Computed values

DFT-PBEsol gives SnPbSSe (No. 160) a bulk elastic modulus of 55 GPa.
PBE+D3(BJ) gives elemental selenium (No. 5) a mean atomic volume of 24 Å³/atom. As measured, Se (P21/c) has a volume of 30.13 Å³/atom (diffraction).
MACE-MPA-0 (machine-learned potential) predicts that the (1 1 0) facet of Ni$_{2}$CoFeB$_{2}$ (No. 42) (d$_{slab}$ = 5.4 Å) has a surface energy γ of 2.7 J/m^2.
HSEsol predicts that Va$_{Zr}$[0] in zirconium pentatelluride (No. 63) (cell size N$_{atoms}$ = 36) has a calculated highest occupied to lowest unoccupied eigenvalue gap of 0.000 eV.
DFT-PBEsol gives Si substituting for Al in LaYAl2O6 (R32) (1 in 8) a ΔE$_{sub}$ of 3.4 eV.
r²SCAN+D3(BJ) gives 1T-titanium(IV) selenide an a of 3.536 angstrom and a lattice constant c of 6.039 angstrom. Experimentally, it has a = 3.54, c = 5.99 Å (CdI2 type (C6)).
DFT-PBEsol predicts that Ta$_{2}$Si$_{3}$C$_{5}$ (No. 160) has an a of 3.169 angstrom and a lattice constant c of 40.73 angstrom.
hybrid DFT (HSE06) predicts that Bi$_{Zr}$ in SnZrBa$_{2}$O$_{6}$ (No. 123) (1-in-4 replacement) (remark: doubtful) has a calculated largest E$_{g}$ near the Fermi energy of 1.313 eV, a total spin magnetic moment of the cell of 0.500 μ_B and a largest atomic spin magnetic moment of 0.088 μ_B. Measurements on undoped BaZr0.5Sn0.5O3 (alloy, Pm-3m) find a band gap of 4.2 eV (UV-vis diffuse reflectance at room temperature).
DFT-PBE predicts that Ge substituting for N in ScN (I4/mmm) (under -3% of biaxial strain in the (001) plane, 6.25% Ge) (remark: doubtful) has a total spin magnetic moment of the cell of 0.406 μ_B and a largest atomic spin magnetic moment of 0.106 μ_B.
DFT-PBEsol gives SnSiO$_{4}$ (No. 20) a calculated band gap of 3.0 eV.
DFT (LDA) predicts that Ga$_{2}$Sc$_{3}$N$_{5}$ (No. 12) has a directionally averaged hole effective mass (harmonic mean) of 0.474 m0, an isotropic shear modulus μ (Hill approximation) of 135.9 GPa and a polycrystalline Young's modulus (Hill) of 339.8 GPa.
rev-vdW-DF2 predicts that a sheet of 2H-tungsten(IV) telluride (1L) has an average electron effective mass of 0.32 m0.
PBEsol+D3 predicts that As$_{Se}$ (site 2 of 2) in Al$_{4}$TeSe$_{2}$S (No. 156) (1-in-8 replacement) (remark: doubtful: it includes the strain energy of another functional's geometry) has a ΔE$_{sub}$ of 1.8 eV.
DFT (LDA) predicts that Cl$_{S}$ in Janus PtSSe (Cl doping level: 25%) has a density of electronic states g(E) within roughly 0.4 eV on either side of the Fermi level of 0.329 states/eV per atom.
PET-OMat-S (machine-learned potential) gives Cd4Mg4Se3Te5 (Pm) an isotropic shear modulus μ (Hill approximation) of 13.52 GPa, a polycrystalline Young's modulus (Hill) of 36.21 GPa, a max. Γ phonon freq. (computed cell) of 273.9 1/cm, a Poisson's ratio (Voigt–Reuss–Hill average) of 0.340, a longitudinal acoustic velocity (polycrystalline average) of 3.508 km/s and a S-wave velocity of the polycrystalline material of 1.729 km/s.
HSE06@PBE gives In₂AlGaN₄ (Pm) a calculated band gap of 1.7 eV.
HSE06@PBE predicts that a sheet of B2O3 (R-3c) (3 layers) has a calculated band gap of 6.9 eV. In experiments on bulk B2O3 (amorphous), the optical gap is 7.2 eV.
HSEsol gives ZrNCl (R-3m) a calculated band gap of 2.7 eV. When ZrNCl (R-3m) is measured, the band gap is 2.5 eV.
DFT-PBE gives LaCaNaI$_{6}$ (No. 149) an a of 7.941 angstrom, a lattice constant c of 7.171 angstrom, a mass per unit volume of 4.085 g/cm3, a mean distance to the closest neighbouring atom of 3.189 angstrom and a shortest interatomic distance d$_{min}$ of 3.183 angstrom.
HSE06@PBE predicts that a neutral Ga-on-In antisite in AlGaIn₂O₆ (P6̄m2, no. 187) (supercell size: 30 atoms) has a calculated largest E$_{g}$ near the Fermi energy of 3.395 eV and a calculated highest occupied to lowest unoccupied eigenvalue gap of 3.395 eV.
DFT-PBEsol gives Cl$_{Br}$ (13-fold site) in phosgenite-type Pb$_{2}$CO$_{3}$Br$_{2}$ (1-in-8 replacement) a ΔE$_{sub}$ of -0.2 eV.
PBE+D3(BJ) gives a sheet of cupric selenide (No. 129) (1L) an E$_{form}$ of 0.1 eV atom⁻¹.
vdW-DF2 gives Al$_{4}$GaSb$_{5}$ (No. 44) a calculated min. direct gap of 1.056 eV. In experiments on Al0.8Ga0.2Sb (alloy, F-43m), the band gap is 1.49 eV (300 K, cast ingot, p-type 8.6e17 to 2.8e18 cm-3, optical).
rev-vdW-DF2 gives ScBiO2Se (Cmcm) an average electron effective mass of 0.52 m0.
HSE06@PBE gives Bi$_{4}$SSe$_{5}$ (No. 12) a calculated min. direct gap of 0.515 eV.
DFT-PBE gives zinc indium telluride (No. 82) a directionally averaged hole effective mass (harmonic mean) of 0.197 m0.
DFT-PBEsol predicts that the (0 0 1) facet of rock-salt titanium(III) nitride (No. 225) (d$_{slab}$ = 10.5 Å) has a mean distance to the closest neighbouring atom of 2.059 angstrom, an extent of the slab's atomic coordinates along the surface normal of 8.533 angstrom and a shortest interatomic distance d$_{min}$ of 1.991 angstrom.
DFT-PBE gives Al$_{Sn}$ (site 2 of 2) in Sn$_{2}$Mg$_{3}$Pd$_{3}$ (No. 25) (Al doping level: 25%) an a of 4.386 angstrom, a lattice parameter b of 6.191 angstrom, a lattice constant c of 5.301 angstrom, an average distance from the impurity site to the 12 nearest atoms of 2.879 angstrom and a volume change per atom of -2.471 %.
rVV10 gives a sheet of Zn2PBr (R3m) (2 layers) (remark: doubtful: the gap is so narrow that the bands may be crossed or inverted) a calculated band gap of 0.0 eV.
DFT (LDA) predicts that the (10-10) surface of Mg2SnZn3S3Se3 (P31m) (6.0 Å film) has an electron affinity (EA) of 3.8 eV.
DFT-PBE gives the (11$\bar{2}$0) facet of Al$_{3}$GaPAs$_{3}$ (No. 160) (d$_{slab}$ = 8.0 Å) an ionization energy of 5.4 eV.
DFT-PBEsol gives the (0 1 0) facet of NbTaP$_{4}$ (No. 8) (d$_{slab}$ = 9.7 Å) a mean distance to the closest neighbouring atom of 2.400 angstrom, an extent of the slab's atomic coordinates along the surface normal of 8.179 angstrom and a shortest interatomic distance d$_{min}$ of 2.175 angstrom.